compound	space group	functional	remark	mean atomic volume [Å³/atom]	measured
InS	Pnnm	MACE-MPA-0 (machine-learned potential)	doubtful: it relaxed to a cell whose proportions differ from the given one's by over 8%	25	volume 23.29 Å³/atom (diffraction)